formula  symmetry  system  theory  bulk modulus B0 [GPa]  measured
monoclinic ordered In0.125Ga0.625Al0.25As  Cm  -  PET-MAD-S 1.6 (machine-learned potential)  64  -
monoclinic ordered In0.4Ga0.6P  C2  -  PBE  69  -
rhombohedral VTlC2  R3m  -  PET-OMat-S (machine-learned potential)  114  -
Sr2TiPbO6  P4/mmm  -  MACE-MPA-0 (machine-learned potential)  131  -
B1 ScN  -  -  LDA  226  bulk modulus = 221 GPa (powder, synchrotron XRD in a diamond anvil cell to 53.9 GPa)
L12 NbRu3  Pm-3m  -  PET-OMat-S (machine-learned potential)  250  -
simple cubic Ge  -  -  MACE-MPA-0 (machine-learned potential)  63  Ge (diamond cubic, Fd-3m): bulk modulus = 75.8 GPa
orthorhombic ordered InP0.5As0.5  Ama2  -  GFN1-xTB (tight binding)  60  -
trigonal MgPb2SeTe2  P3m1  at 3 GPa  r2SCAN+D3(BJ)  64  -
body-centered cubic K  -  -  PBEsol  4  bulk modulus = 3.1 GPa (isothermal, static compression)
hcp Ni  -  -  EAM (force field)  158  Ni (Fm-3m): bulk modulus = 183 GPa (polycrystal, 293 K)
Ag  Fm-3m  -  r2SCAN  103  bulk modulus = 101 GPa
tetragonal NbAs  I41md  on the lattice of NbP  PBEsol  271  NbAs (tetragonal, I41md): bulk modulus = 179.6 GPa (powder, 300 K, high-pressure XRD)
cubic ordered ZrSe0.75S0.25  Pm-3m  -  r2SCAN  121  -
trigonal ordered In0.75Al0.25P  P3m1  -  GFN1-xTB (tight binding)  68  -
BaCa2PbSe  P4/mmm  -  WC  33  -
Mg  Fm-3m  -  PBE  36  Mg (P63/mmc): bulk modulus = 35.4 GPa (isothermal)
monoclinic Ag5In3O4  C2/m  -  MACE-MPA-0 (machine-learned potential)  37  -
trigonal CSi3  P3m1  -  GFN1-xTB (tight binding)  115  -
Ta3Si5  Pmmm  -  PET-OMat-S (machine-learned potential)  165  -
Ge5Si9  R3m  -  Tersoff (force field)  89  -
orthorhombic Ti3NbSi4  Pmmm  -  PET-MAD-S 1.6 (machine-learned potential)  136  -
trigonal Nb2MoHf3N6  P-3m1  -  MACE-MPA-0 (machine-learned potential)  263  -
rhombohedral PbCdCa3Li3  R-3m  -  MACE-MPA-0 (machine-learned potential)  22  -
β-tin Si  I41/amd  -  SCC-DFTB (tight binding)  147  Si (diamond, Fd-3m): bulk modulus = 99 GPa
trigonal GeSi3C3Sn  P3m1  -  PET-OMat-S (machine-learned potential)  130  -
wurtzite BeTe  -  -  GFN1-xTB (tight binding)  88  BeTe (zinc blende (B3), F-43m): bulk modulus = 66.8 GPa (powder, 300 K)
monoclinic ordered In0.5Al0.5B2Sb3  Cm  -  PET-OMAD-S (machine-learned potential)  73  -
cubic ReLiO4  Fd-3m  -  SevenNet-l3i5 (machine-learned potential)  37  -
Zn2SeTe  Pmmm  -  PET-OMat-S (machine-learned potential)  65  -
orthorhombic ordered ZrSi0.25Ge0.75  Pmm2  -  PET-OMat-S (machine-learned potential)  102  -
monoclinic Al2Sc5As7  C2/m  -  SevenNet-l3i5 (machine-learned potential)  82  -